DFT results

When Ta₂NbWMo₂ in Cmm2, No. 35 is calculated with r2SCAN+SOC, the computed E_g is 0.0 eV.
When Hf₂Zr₂NbN₅ in I4/mmm, No. 139 is calculated with DFT (PBEsol), the DOS within ~0.2 eV of E_F is 0.307 states/eV per atom.
When L12 Ni3Pd in Pm-3m is calculated with WC (remark: without LO-TO splitting), the highest Γ-point phonon frequency is 300 1/cm.
We ran MACE-MPA-0+D3(BJ) (machine-learned potential) on Pb3ZrTi2O9 in Cmmm and found that its volume is 13 Å³ per atom.
We ran TPSS on YLuSi₂O₇ in C2, No. 5 (-1.6% [001] uniaxial strain) and found that its effective mass of electrons is 0.49 m₀.
We ran PBE+U on Ba3WV2O9 in P63/mmc and found that its maximum local spin moment is 1.840 μB.
When TaSi₃C₄ in P3m1, No. 156 is calculated with PET-OMat-S (machine-learned potential), the formation energy is -0.1 eV/atom.
When Fe₇Co₄Pt₃ in P4/mmm, No. 123 is calculated with WC, the magnetic moment is 2.0 μB/atom.
When WTiSi₂ in Pm, No. 6 is calculated with DFT (PBEsol), the minimum first-shell coordination distance d_min of Si is 2.481 angstrom and the longest Si bond length in the first coordination shell is 2.663 angstrom.
When ordered Ta₀.₅Nb₀.₅C in P6̄m2, No. 187 ((0001) plane strained biaxially by -0.8%) is calculated with DFT-LDA, the lowest q = 0 optical phonon frequency ν_opt (minus sign if imaginary) is 131.1 1/cm.
When ordered Sn₀.₇₅Si₀.₂₅O₂ in Immm, No. 71 ((001) plane strained biaxially by +1.5%) is calculated with MACE-MPA-0 (machine-learned potential), the elastic strain energy is 6.981 meV atom⁻¹ and the average in-plane stress (tensile positive) is 6.356 GPa.
We ran DFT (PBE) on CeTiO₂S in P4/mmm, No. 123 and found that its DOS within ~0.2 eV of E_F is 1.323 states/eV per atom, its DOS spin polarization near E_F is 71.96 % and its maximum local spin moment is 1.026 μB.
We ran DFT (PBE) on SiWO₅ in I4mm, No. 107 and found that its volume is 15 Å³ per atom.
When ordered GaP₀.₅As₀.₅ in Pm, No. 6 is calculated with revPBE, the computed E_g is 1.1 eV. Measurements on GaP0.5As0.5 (alloy, F-43m) find a band gap of 2.0 eV (300 K).
When 1T-SnSe2 in P-3m1 (+1.5% uniaxial strain along [11-20]) is calculated with DFT-LDA, the elastic strain energy is 1.504 meV atom⁻¹ and the uniaxial stress (tension positive) is 1.292 GPa.
We ran DFT (PBE) on HfCrN₂ in P6̄m2, No. 187 and found that its average Fermi velocity is 1.552 10⁵ m/s.
We ran GFN1-xTB (tight binding) on In3Ga3P5As in P3m1 (remark: without LO-TO splitting) and found that its highest Γ-point phonon frequency is 360 1/cm.
We ran DFT (PBEsol) on K₂HgO₂ in I4/mmm, No. 139 (under uniaxial strain of +1% in the [110] direction, other dimensions fixed) and found that its elastic strain energy is 0.183 meV atom⁻¹ and its uniaxial stress (tension positive) is 0.486 GPa.
We ran EAM (force field) on Fe₆Co₅Ni in Cmmm, No. 65 ((001) plane strained biaxially by -1%) and found that its volume is 11 Å³ per atom.
We ran DFT-LDA on In3GaSe4 in I-42m (+1% biaxial strain in the (001) plane) and found that its unit-cell parameter a is 7.882 angstrom, its c-axis lattice parameter is 6.409 angstrom, its D_calc is 6.089 g cm⁻³, its mean nearest-neighbor separation is 2.640 angstrom, its minimum first-shell coordination distance d_min of In is 2.588 angstrom and its longest In bond length in the first coordination shell is 3.391 angstrom.
We ran DFT (PBE) on ordered Ta₀.₅Nb₀.₅P in Imm2, No. 44 ([010], [100] shear strain component = +4.5%) and found that its mean nearest-neighbor separation is 2.496 angstrom, its minimum first-shell coordination distance d_min of Ta is 2.496 angstrom and its longest Ta bond length in the first coordination shell is 2.596 angstrom.
We ran PET-OMat-S (machine-learned potential) on MoAg in Cmmm, No. 65 ((001) plane strained biaxially by +1.6%) and found that its elastic strain energy is 7.051 meV atom⁻¹ and its average in-plane stress (tensile positive) is 4.161 GPa.
When CCoTS (Cu₂CoSnS₄) in C2, No. 5 is calculated with PET-OMat-S (machine-learned potential), the formation energy is -0.3 eV/atom.
We ran PBEsol+U on a two-dimensional crystal of CdMnCl₄ (+3.6% in-plane biaxial strain) and found that its electron affinity is 4.0 eV.